DFT results

crystal & symmetry & case & experimental value & theory & theoretical E$_{g}$ [eV] \\
\hline
Zn$_{3}$CdS$_{4}$ & P3m1, #156 & biaxially strained by +2% in the (0001) plane & Cd0.25Zn0.75S (alloy, P63mc): band gap = 3.2 eV (film, optical absorption) & TPSS & 1.85 \\